[DFT (r2SCAN)] tetragonal Ir2CsGeSi in I4mm: cell volume per atom = 24.6 Å3/atom
[r2SCAN+U+rVV10] monoclinic MoVCl4 in P2/c: density = 3.33 g/cm^3, energy relative to the most stable decomposition products = 131 meV per atom
[DFT (r2SCAN)] tetragonal NaNH2 in P4222: magnetic moment per atom = 0.00 Bohr magnetons per atom
[DFT-PBE] cubic AlY3 in Pm-3m: density = 4.46 g/cm^3, energy relative to the most stable decomposition products = 51 meV per atom, cohesive energy E_c = 4.19 eV atom⁻¹, electronic DOS g(E_F) = 1.30 per eV per atom
[DFT (r2SCAN)] tetragonal CoNpC2 in P4/nmm: magnetic moment per atom = 0.00 Bohr magnetons per atom
[DFT (r2SCAN)] trigonal Al2CaSi2 in P-3m1: ΔH_f = -0.35 eV atom⁻¹
[r2SCAN+rVV10] Cu4NbS4Cl in P21: ΔH_f = -0.66 eV atom⁻¹
[r2SCAN+D4] monoclinic C2H3O2Cl in P21: ΔH_f = -0.44 eV atom⁻¹
[r2SCAN+U] monoclinic AlCoNa2O4 in C2/m: cell volume per atom = 9.3 Å3/atom
[DFT (r2SCAN)] ScZrAu2 in Pm: magnetic moment per atom = 0.00 Bohr magnetons per atom
[DFT (r2SCAN)] BaSrFe2O5 in Immm: magnetic moment per atom = 0.00 Bohr magnetons per atom
[DFT (r2SCAN)] CsCl-type ZnLa in Pm-3m: cell volume per atom = 26.4 Å3/atom [measured: volume = 26.37 Å³/atom (diffraction)]
[r2SCAN's bands with HSE06's correction to the gap (with spin-orbit coupling)] hexagonal ZnRbAs in P63/mmc, temperature: 300, doping: 20: calculated CBM − VBM energy difference with spin-orbit interaction (negative for overlap) = 1.01 eV
[r2SCAN+rVV10] monoclinic ordered K0.5Na0.5BS2 in C2: ΔH_f = -0.88 eV atom⁻¹
[DFT (r2SCAN)] trigonal ZrScP in P-3m1: magnetic moment per atom = 0.11 Bohr magnetons per atom
[DFT (r2SCAN)] tetragonal WOF4 in I4: magnetic moment per atom = 0.00 Bohr magnetons per atom